Calculated properties

Crystal  Symmetry  System  measured  Method  Remark  Result
C2 Cd3 Ga2 Ge3  P-6m2, no. 187  at 3 GPa  -  DFT-PBEsol  -  mean density of states in a window of roughly ±0.2 eV centred on EF 0.446 states/eV per atom
O4 Ta1 V1  Cmmm, no. 65  -  -  PW91  doubtful: it includes the strain energy of another functional's geometry  ΔHf -2.7 eV atom⁻¹
1:2 ordered perovskite Ba3MgNb2O9  -  -  -  SevenNet-l3i5 (machine-learned potential)  -  ΔHf -2.9 eV atom⁻¹
Ca3 Cl2 Cu2 O4  I4/mmm, no. 139  -  band gap 1.4 eV (single crystal, 77 K, scanning tunnelling spectroscopy)  DFT-PBEsol  -  calculated band gap 0.0 eV
BaSrTi2O6  P4mm  -0.8% uniaxial strain along [110]  -  DFT-PBEsol  -  average transverse strain 0.261 %
Co1 Mg1 O2  Pmn21, no. 31  -  -  PET-OMat-S (machine-learned potential)  -  shear modulus (VRH average) 36.63 GPa; isotropic Young's modulus in the Voigt–Reuss–Hill (VRH) scheme 100.0 GPa
wurtzite InAs  -  -  InAs (F-43m): Poisson's ratio 0.3, longitudinal speed of sound 4.28 km/s, transverse speed of sound 2.35 km/s, Debye temperature 249 K (bulk value); InAs (sphalerite, F-43m): Vickers hardness 3.3 GPa  SevenNet-0 (machine-learned potential)  -  elastic constant C44 15.17 GPa; Poisson's ratio from the Hill-averaged bulk and shear moduli 0.320; calculated Vickers hardness (empirical relation) 2.453 GPa; polycrystalline longitudinal sound velocity 3.400 km/s; polycrystalline transverse sound velocity 1.748 km/s; Debye temperature from elastic constants 188.3 K
Ge1 Se4 Te1  Cmmm, no. 65  -  -  DFT-PBEsol  -  mean atomic volume 26 Å^3/atom
hexagonal CuSe  -  (0001) biaxial strain, ε = -0.8%  -  DFT-PBEsol  -  out-of-plane strain ε⊥ for the (0001) orientation 0.362 %
Hg1 Pb4 Rh1  I422, no. 97  -  -  DFT-r2SCAN  -  mean atomic volume 25 Å^3/atom
Br2 Cu1  P4/mmm, no. 123  -  -  PBE+D3(BJ)  -  mean carrier speed at the Fermi energy 4.649 10⁵ m/s; elastic constant C11 116.1 GPa; elastic constant C12 39.73 GPa; elastic constant C13 -1.14 GPa; elastic constant C33 18.76 GPa; elastic constant C44 -2.50 GPa
breithauptite (NiSb)  -  -  formation enthalpy -66.2 kJ/mol (NiAs type, 298 K)  DFT-r2SCAN  doubtful: it includes the strain energy of another functional's geometry  ΔHf -0.3 eV atom⁻¹
Pb1 Se1  P63/mmc, no. 194  -  Pb1 Se1 (Fm-3m): volume 28.71 Å³/atom (diffraction)  rev-vdW-DF2  -  mean atomic volume 36 Å^3/atom
Au2 Pb1  Fd-3m, no. 227  (110) biaxial strain, ε = +2.4%  -  SCAN  doubtful  strain energy per atom 6.978 meV atom⁻¹
Ni2 Sc2 Sn1  P4/mbm, no. 127  -  -  DFT-r2SCAN  doubtful: it includes the strain energy of another functional's geometry  ΔHf -0.6 eV atom⁻¹
zinc-blende SiGe  F-43m  at 4 GPa  Si0.5Ge0.5 (alloy, amorphous): optical gap 1.43 eV (film, hydrogenated a-Si,Ge:H, about 50 at.% Ge, magnetron sputtered, Tauc plot)  HSEsol  -  calculated band gap 1.0 eV